{"compound": "cubic Sr₂CrGeO₆", "space_group": "Fm-3m", "method": "LDA", "density of states within about 0.2 eV of the Fermi level [states/eV per atom]": 0.370, "spin polarisation near the Fermi level [%]": 100, "largest spin moment on one atom [μB]": 1.879}
{"compound": "orthorhombic NaBiS₂", "space_group": "Fdd2", "method": "PBE", "theoretical smallest direct gap [eV]": 1.356, "expt.": "NaBiS2 (alloy, Fm-3m): band gap 1.4 eV (nanostructure, optical absorption)"}
{"compound": "Al", "space_group": "Fm-3m", "method": "LDA", "elastic constant C44 [GPa]": 44.31, "expt.": "C44 28 GPa (single crystal, 300 K)"}
{"compound": "orthorhombic InGaNSb", "space_group": "Pmc2₁", "system": "+2% strain along the [001] axis, no transverse cell relaxation", "method": "LDA", "theoretical band gap [eV]": 0.0}
{"compound": "rhombohedral Hf₂WTi₂C₅", "space_group": "R3m", "method": "PBE", "volume [Å³ per atom]": 11}
{"compound": "orthorhombic TaWN₂", "space_group": "Pmm2", "system": "Pmm2 chemical order, 33% hetero-pairs", "method": "r²SCAN", "remark": "doubtful: it includes the strain energy of another functional's geometry", "formation energy [eV per atom]": -0.8}
{"compound": "rhombohedral TaWMoN₃", "space_group": "R3", "system": "-1.5% equibiaxial strain in (0001)", "method": "PET-MAD-S 1.6 (machine-learned potential)", "lowest optical phonon at the zone centre (negative if imaginary) [cm⁻¹]": 162.1}
{"compound": "Pt3NiGe2Si2", "space_group": "Pm", "method": "PET-OMat-S (machine-learned potential)", "remark": "without LO-TO splitting", "highest zone-center phonon [cm⁻¹]": 345}